Task: estimate the r2SCAN meta-GGA result for LaRhIn [P-62m].
Answer: volume 23.3 Å³ per atom

Q: What does VASP (LAK) give for the cation-first AlInAs2/Ga3InAs4 heterojunction with Si–Si pairs at −1% substrate strain (remark: positive if it keeps its carrier in the second material)?
A: The valence band offset is 0.645 eV and the conduction band offset is 0.0865 eV.

Q: What does r2SCAN meta-GGA give for CrFeP2 [Pmn21]?
A: The density is 5.71 g/cm³, the energy above competing phases is 55 meV/atom, the cohesive energy is 4.19 eV/atom and the states at Fermi level is 0.33 per eV per atom.

Q: What does HSE (25% exact exchange in Si, 33% in Ge) defect energies with mass action give for 10^20.25 cm⁻³ Ga-doped germanium grown at a temperature of 700 °C?
A: The log10 of the holes per cm³ is 20.25, the log10 of the solubility per cm³ is 20.56 and the supersaturation is -0.207 eV.

Task: estimate the DFT code (rVV10) result for Mg-ZIF with F at the 2-, 4- and 5-positions of the linker.
Answer: refractive index 1.259, static permittivity 1.88 and density 1.03 g/cm³

Task: estimate the r2SCAN+rVV10 result for GaGeSe [P-3m1].
Answer: theoretical band gap 0.73 eV

Q: What does r2SCAN meta-GGA give for Bi4V2O11 [Cm]?
A: The energy of formation is -1.87 eV per atom.

Task: estimate the r2SCAN+rVV10 result for MgH2F4 [Pnnm].
Answer: energy of formation -2.60 eV per atom

Q: What does our DFT code (LDA) give for GaAs strained by +0% and capped with AlGaAs2, cation layer first (remark: positive if it keeps its carrier in the second material)?
A: The valence band offset is 0.252 eV and the conduction band offset is 0.393 eV.

Q: What does r2SCAN meta-GGA give for CsSrH3 [Pm-3m]?
A: The density is 3.22 g/cm³, the energy above competing phases is 23 meV/atom and the cohesive energy is 2.38 eV/atom.

Task: estimate the r2SCAN+D4 result for 2H-MoTe2 [P63/mmc].
Answer: density 7.51 g/cm³ and energy above competing phases -79 meV/atom
As measured, it has a density of 7.7 g/cm³.

Task: estimate the GGA-PBE result for the (110) face of Pt2Si [Fm-3m].
Answer: surface energy 1.25 J/m²

Task: estimate the HSE06 hybrid DFT result for BaCa4Te5 [I4/m].
Answer: theoretical least direct gap 2.74 eV

Q: What does HSE06 defect energies in mass action give for hexagonal 4H-SiC with Al at a doping level of 10^18.4 cm⁻³ (growth conditions: 1700 °C, anion share 1)?
A: The log10 of the holes per cm³ is 17.34, the log10 of the compensating charge per cm³ is 12.83 and the supersaturation is -0.918 eV.

Q: What does r2SCAN+rVV10 give for Cd3PCl3 [Pm-3m]?
A: The volume is 22.8 Å³ per atom.
When Cd3PCl3 (P-3m1) is measured, the volume is 25.71 Å³/atom (diffraction).

Q: What does our DFT code (PBE) give for Ir on Si(110)?
A: The electron barrier is 0.707 eV, the log10 of the density of mid-gap states is 14.46 per eV and cm² and the work of separation is 6.07 J/m².
Experimentally, Ir on Si has a Schottky barrier for electrons of 0.9 eV ((111) face, laterally homogeneous, image-force corrected, I/V).

Q: What does HSE (33% exact exchange) defect energies in mass action give for phosphorus-doped CdTe with a dopant concentration of 10^16.8 cm⁻³, grown at 485 °C and anion share 0.42 (remark: in holes, at the solubility limit)?
A: The log10 of the doping limit per cm³ is 16.48.

Q: What does r2SCAN+rVV10 give for AcAlF6 [R-3]?
A: The energy of formation is -4.28 eV per atom.

Q: What does HSE06 hybrid DFT give for TlY2F7 [Pmmn]?
A: The theoretical band gap is 6.60 eV.

Task: estimate the HSE06 hybrid DFT result for ScGa3P4 [I-42m].
Answer: theoretical least direct gap 2.34 eV

Q: What does VASP (PBEsol with hybrid band edges) give for AlN doped with magnesium (10^16.2 atoms/cm³) and indium (10^19 atoms/cm³) and grown in 10^0 bar of hydrogen at 1100 °C and anion share 1 (remark: hydrogen from H2 or its compound with the anion, whichever gives it the lower chemical potential)?
A: The acceptor level is 1.22 eV.

Q: What does PBEsol against the same mixture give for Mo2MnB4 [Immm] (compare: mixture)?
A: The energy in PBEsol above the mixture of its competing phases is 131 meV per atom.

Q: What does VASP (PBEsol with hybrid band edges) give for SnS with dopant densities of 10^19.46 cm⁻³ for Na and 10^19.4 cm⁻³ for Pb after growth at 350 °C with anion share 1?
A: The log10 of the holes per cm³ is 19.46, the acceptor level is 0.00140 eV, the log10 of the compensating charge per cm³ is 12.44, the log10 of the solubility per cm³ is 19.87 and the supersaturation is -0.118 eV.

Task: estimate the r2SCAN meta-GGA result for CaMgPd [Pnma].
Answer: density 4.23 g/cm³, energy above competing phases -22 meV/atom, cohesive energy 3.23 eV/atom and states at Fermi level 0.40 per eV per atom

Task: estimate the r2SCAN meta-GGA result for B82 Ni2In.
Answer: volume 13.6 Å³ per atom
In experiments on Ni2In (P63/mmc), the volume is 13.56 Å³/atom (diffraction).

Q: What does r2SCAN+rVV10 give for K2CuSb [Cmcm]?
A: The energy of formation is -0.39 eV per atom.

Q: What does GGA-PBE give for CrB-type NbB?
A: The energy of formation is -0.80 eV per atom.

Q: What does r2SCAN+rVV10 give for the (10-1) face of ZrSeS [C2/m]?
A: The ionization potential is 6.10 eV.

Q: What does VASP (PBEsol with hybrid band edges) give for CuAlS2:Be ([Be] = 10^19.3 cm⁻³, growth temperature 925 °C, anion share 1, Cu share 1)?
A: The log10 of the holes per cm³ is 14.80, the log10 of the compensating charge per cm³ is 19.22 and the supersaturation is -0.258 eV.

Task: estimate the r2SCAN meta-GGA result for RbAl(OH)4 [I-4].
Answer: theoretical band gap 5.49 eV

Q: What does VASP (PBEsol, Makov-Payne) give for fourfold-coordinated F adjacent to Y in a 3.2 nm HfO2 film on 1.4 nm of SiO2?
A: The log10 of the threshold drift in mV is -0.773, the log10 of the gate leakage in A/cm² is -4.05 and the log10 of the telegraph noise in µV is 2.31.

Task: estimate the PBE segregation energy in McLean's isotherm result for polycrystalline Cu containing 0.4% Nb (grain size 30 nm, Σ5(310) boundaries).
Answer: solute left in the grains 0.017 at%